Calculated properties

ordered MoS0.5Se1.5 in P3m1, bromine substitutional on sulfur, substituted fraction x = 1/4 by PBE+D3(BJ) -> calculated maximum bandgap in the neighbourhood of the Fermi energy 0.510 eV, calculated E_LUMO − E_HOMO 0.000 eV
Br2 Cl1 Cs1 Sr1 in Pm by PBEsol+SOC -> calculated Eg 4.29 eV
Ge2 In1 Nb1 O8 in I-4m2 by PBEsol (remark: doubtful) -> hole eff. mass (directional harmonic avg.) 2.773 m0
CSi7 in Cm, (010) surface, 7.3 Å film by WC -> DOS near EF (about ±0.2 eV) 0.210 states/eV per atom
Co1 Ni3 Pd2 in Amm2 by MACE-MPA-0 (machine-learned potential) -> Hill-averaged shear modulus GH 83.97 GPa, modulus of elasticity (Hill average) 219.3 GPa, Poisson's ratio from the Hill-averaged bulk and shear moduli 0.306, polycrystalline P-wave velocity 5.521 km s⁻¹, isotropic aggregate VS 2.918 km s⁻¹, Debye temperature (elastic) 417.7 K
ordered PtGe0.5Si0.5 in P21/m by PBE -> DOS near EF (about ±0.2 eV) 0.267 states/eV per atom
hcp Zn in P63/mmc, (0001) surface, 4.9 Å film by PBE+D3(BJ) -> workfunction 4.25 eV [experimental value: work function 4.4 eV (single crystal, (0001) face, photoemission)]
ordered NaTa0.5Nb0.5S3 in R3 by PET-OMat-S (machine-learned potential) -> atomic volume 22.2 Å^3/atom
Al1 Sb1, (110) surface slab, roughly 8 Å in thickness, outermost Sb sites occupied by Bi by HSE06 (remark: doubtful: this k-mesh is coarse for a metal) -> workfunction 4.64 eV
N2 Ta1 Ti1 in P-3m1 by PBEsol -> DOS near EF (about ±0.2 eV) 0.560 states/eV per atom, average Fermi velocity 3.499 10⁵ m/s
KCrSbAsS7 in P1 by PBEsol -> mean Sb–neighbor distance (4 nearest neighbors) 2.408 angstrom
WSSe in P-3m1, sheet, 2 layers by r2SCAN+D3(BJ) -> mean distance to the closest neighbouring atom 2.450 angstrom, distance between the outermost atomic planes 9.546 angstrom, average spacing between neighboring layers 6.261 angstrom
Al1 Ga1 S3 in R3c by PBE -> electron effective mass m* 0.16 m0
Cs2 Pd2 Pt1 S4 in Fmmm by PBEsol -> static dielectric constant 9.8
Hf1 Pt2 S6 in C2/m by PBE+D3(BJ) (remark: doubtful) -> electron effective mass m* 0.49 m0
InGaAl4N6 in Cm by PBEsol -> formation energy -1.04 eV per atom
Mn1 O2 Zn1(11-20) slab in P-6m2, 7.1 Å slab by WC (remark: not the ground state) -> DOS near EF (about ±0.2 eV) 0.135 states/eV per atom, spin polarization P close to the Fermi level 74.58 %, largest on-site spin moment 4.611 μ_B
Al2 O3 in R-3, neutral aluminum vacancy (site 1 of 3), 40-site supercell, μ_Al at the Al-rich limit by r2SCAN -> formation enthalpy 13.28 eV
ZrTaMo in Cmmm, (010) surface, 20.8 Å film by EAM (force field) -> surface formation energy 1.78 J m-2
C54 TiSi2, neutral interstitial nitrogen atom, 36-atom supercell at -3% (010) epitaxial strain by r2SCAN -> DOS near EF (about ±0.4 eV) 0.312 states/eV per atom
rhombohedral Bi2Se3, ultrathin sheet, layer number N = 1 by PBE+D3 -> IP 5.92 eV
L10 NiZn(110) slab, 11.5 Å slab by PBE+D2 -> workfunction 4.48 eV
ordered Hf0.5Zr0.5GeSi in F222 by PBE (remark: doubtful: it includes the strain energy of another functional's geometry) -> ZrGeSi–HfGeSi mixing energy (F222 endmembers as reference) -0.276 meV per atom
B2 La1 Rh3 in P6/mmm, neutral rhodium vacancy, 36 atoms/cell by PBEsol -> DOS near EF (about ±0.4 eV) 0.466 states/eV per atom